Simulation summary

HfNbO4 (hafnium niobium oxide) in P-4m2 by MACE-MPA-0 (machine-learned potential) (remark: without LO-TO splitting) -> highest zone-center phonon 603 cm-1
Ta3Al2C3Si2 in R3m by DFT-PBEsol -> formation energy -0.34 eV/atom
intermetallic NiAgCu2In2 in P-6m2 by SevenNet-0 (machine-learned potential) -> lowest optical phonon at the zone centre (negative if imaginary) -61.92 cm⁻¹
Rb5SeCl3 in P-62m, fixed K5SeCl3 cell by DFT (LDA) -> mean distance to the nearest neighbour 2.991 Å, mean distance from the Rb site to its first shell of neighbours 3.063 Å
ordered W0.5Mo0.5Te2 in P-6m2 by rev-vdW-DF2 -> volume 25.7 Å³/atom
intermetallic BiPd in P21/c by DFT-r2SCAN -> volume 21.5 Å³/atom [experimental value: BiPd (P63/mmc): volume 22.04 Å³/atom (diffraction)]
GaAlAsSb in R3m by PET-OMat-S+D3(BJ) (machine-learned potential) -> lowest optical phonon at the zone centre (negative if imaginary) 46.26 cm⁻¹
MoSi2-type AlAu2 in I4/mmm by DFT-PBEsol -> volume 16.3 Å³/atom
ordered W0.25Mo0.75Te2 in Imm2, at 3 gigapascals by HSEsol -> computed smallest direct gap 1.294 eV
Ga2SeTe2 in R-3m, on the lattice of Sb2SeTe2 by rev-vdW-DF2 -> mean distance to the nearest neighbour 2.828 Å, mean distance from the Ga site to its 6 nearest neighbours 2.891 Å
ordered NiGe0.5Si0.5 in Pmc21, -1% [010] uniaxial strain by PET-OMat-S (machine-learned potential) -> volume 12.8 Å³/atom
Zr3TiO8 in P-43m by DFT-PBEsol -> volume 10.8 Å³/atom